Simulation summary

We ran HSE03 on In3GaTe2Se2 (space group P3m1) (-3% uniaxial strain along [1-100]) and found that its calculated smallest direct gap is 0.858 eV.
We ran PBEsol on Al5P2As3 (space group R3m) and found that its harmonic average of the effective mass of holes over crystal directions is 0.283 m₀.
When lithium sodium copper selenide (LiNa₂CuSe₂) (space group P-6m2, No. 187) ((0001)-plane biaxial strain: +0.5%) is calculated with PW91, the elastic strain energy is 0.347 meV atom⁻¹ and the mean in-plane stress σ∥ (positive = tensile) is 0.528 GPa.
When Sn4S5Se3 (space group Cm) is calculated with SCAN (remark: doubtful), the harmonic average of the effective mass of holes over crystal directions is 0.588 m₀.
We ran PBE on ScAlP2 (space group P3m1) (at 4 GPa) and found that its ΔV/V is -5.088 %.
When TaW4CN4 (space group P-6m2) (+2% biaxial strain in the (0001) plane) is calculated with PBE, the elastic strain energy is 17.06 meV atom⁻¹ and the mean in-plane stress σ∥ (positive = tensile) is 12.64 GPa.
We ran EAM (force field) on B2 CoFe (5 GPa) and found that its volume per atom is 11.1 Å^3/atom. When CoFe (Pm-3m) at ambient pressure is measured, the volume is 11.66 Å³/atom (diffraction).
When wurtzite GaAs (space group P63mc) is calculated with GFN1-xTB (tight binding), the GH is 30.18 GPa, the modulus of elasticity (Hill average) is 76.75 GPa and the E − EZB is 3.66 meV atom⁻¹. When GaAs (F-43m) is measured, the shear modulus is 48.7 GPa and the Young's modulus is 116 GPa.
When lead tin zinc selenide (PbSnZnSe₃) (space group P3m1, No. 156) is calculated with rev-vdW-DF2, the volume per atom is 25.0 Å^3/atom.
When Ge₄SSe₃ (space group Pm, No. 6) is calculated with rev-vdW-DF2, the average distance from the Ge site to its 3 nearest neighbors is 2.568 Å.
We ran PET-OMat-S (machine-learned potential) on PdNiSn₂ intermetallic (space group Pmc2₁, No. 26) (+1.5% uniaxial deformation along [010]) and found that its volume per atom is 18.5 Å^3/atom.
We ran PET-MAD-S 1.6 (machine-learned potential) on hafnium niobium nitride (Hf₂Nb₃N₅) (space group R-3m, No. 166) and found that its GH is 106.0 GPa, its modulus of elasticity (Hill average) is 275.7 GPa, its C11 is 360.9 GPa, its C12 is 143.8 GPa, its C13 is 182.3 GPa and its C33 is 337.4 GPa.
We ran PET-OMAD-S (machine-learned potential) on YInAl2N4 (space group P2/m) and found that its bulk modulus K is 194 GPa.
We ran RPBE on barium strontium niobium oxide (BaSrNb₂O₆) (space group P4/mmm, No. 123) (lattice fixed to that of BaSrPb₂O₆) and found that its average DOS within approximately ±0.2 eV of the Fermi level is 0.304 states/eV per atom.
When iron(II) sulfide (space group P-62c, No. 190) is calculated with LDA, the average DOS within approximately ±0.4 eV of the Fermi level is 1.025 states/eV per atom, the spin polarisation near the Fermi level is -33.70 % and the maximum local spin moment is 0.867 μB. In experiments on FeS (hexagonal), the ordered moment is 4 μB (for Fe, neutron diffraction).
When Ge₂Bi₂Te₅ (space group R3m, No. 160) (-1% uniaxial deformation along [1-100]) is calculated with LDA, the volume per atom is 30.1 Å^3/atom.